First-principles data

When NaYBi [I4/mmm] (-1.5% biaxial strain in the (001) plane) is calculated with DFT (PBE), the calculated VBM–CBM gap is 0.0 eV.
When monoclinic potassium hexachlorostannate is calculated with HSE06 hybrid DFT, the calculated VBM–CBM gap is 4.2 eV.
We ran DFT (PBEsol) on tetragonal PbSnTi<sub>2</sub>O<sub>6</sub> [#123] (lattice parameters set to PbSnZr<sub>2</sub>O<sub>6</sub> values) and found that its calculated VBM–CBM gap is 1.4 eV.
When monoclinic Pt<sub>2</sub>AuAg [#12] (+3.38% [100]/[010] shear strain) is calculated with WC, the calculated VBM–CBM gap is 0.0 eV.
We ran mBJ on Pb2ZrSnO6 [Fm-3m] and found that its calculated VBM–CBM gap is 3.7 eV.
When orthorhombic CaZnF<sub>4</sub> [#65] is calculated with DFT (PBEsol), the calculated VBM–CBM gap is 4.9 eV.
When anatase TiO2 [I41/amd] (-3% biaxial strain in the (100) plane) is calculated with HSEsol, the calculated VBM–CBM gap is 3.6 eV. As measured, unstrained TiO2 (anatase, I41/amd) has a band gap of 3.2 eV (bulk).
When orthorhombic SrTiO<sub>2</sub>Se [#25] is calculated with HSEsol, the calculated VBM–CBM gap is 2.2 eV.
We ran DFT-LDA on hexagonal aluminum sulfide [#169] (2 GPa) and found that its calculated VBM–CBM gap is 2.8 eV. Experimentally, Al2S3 (α, P61) at ambient pressure has a band gap of 4.1 eV (300 K).
We ran HSE03 on monoclinic LaTaCl<sub>8</sub> [#3] and found that its calculated VBM–CBM gap is 2.9 eV.
We ran DFT (PBE) on tetragonal TaNbPt<sub>6</sub> [#123] and found that its calculated VBM–CBM gap is 0.0 eV.
We ran vdW-DF-cx on monoclinic LiYO<sub>2</sub> (biaxially strained by -1.2% in the (001) plane) and found that its calculated VBM–CBM gap is 4.2 eV.
We ran PBE0 on cubic Al<sub>3</sub>InN<sub>4</sub> [#215] (lattice parameters set to InGa<sub>3</sub>N<sub>4</sub> values) and found that its calculated VBM–CBM gap is 3.8 eV.
When a nanosheet of WSSe is calculated with DFT (PBEsol), the calculated VBM–CBM gap is 1.8 eV.
We ran DFT (PBE) on cubic Ba<sub>3</sub>NP [#221] (lattice parameters set to Sr<sub>3</sub>NP values) and found that its calculated VBM–CBM gap is 0.0 eV.
When B2NSb [Cmm2] is calculated with PBE+D3(BJ), the calculated VBM–CBM gap is 0.0 eV.
We ran GW (G₀W₀@PBE) on c-boron nitride (biaxially strained by -1.5% in the (111) plane) and found that its calculated VBM–CBM gap is 6.1 eV. As measured, unstrained BN (cubic, F-43m) has a band gap of 6.0 eV.
We ran DFT (PBE) on monoclinic HfZrPtP [#11] and found that its calculated VBM–CBM gap is 0.0 eV.
We ran DFT (PBE) on cubic BaSrHfZrO<sub>6</sub> [#216] and found that its calculated VBM–CBM gap is 3.5 eV.
We ran DFT (PBEsol) on Na2InScO4 [P-3m1] (on the lattice of Cu2InScO4) and found that its calculated VBM–CBM gap is 1.5 eV.
We ran rSCAN on orthorhombic gallium phosphate [#62] (lattice parameters set to InPO<sub>4</sub> values) and found that its calculated VBM–CBM gap is 3.2 eV. Measurements on unstrained GaPO4 (P3121) find a band gap of 7.1 eV.
We ran HSE06@PBE on InGaAlP3 [Cm] (+1.5% biaxial strain in the (100) plane) and found that its calculated VBM–CBM gap is 2.0 eV.
When trigonal MgSn<sub>2</sub>O<sub>3</sub> [#156] is calculated with revTPSS, the calculated VBM–CBM gap is 0.2 eV.
We ran HSE06@PBE on monoclinic arsenic triselenide [#12] (remark: doubtful: the k-points may have missed a band edge, or a crossing of bands) and found that its calculated VBM–CBM gap is 0.9 eV. Measurements on As2Se3 (amorphous) find an optical gap of 1.75 eV (approximate).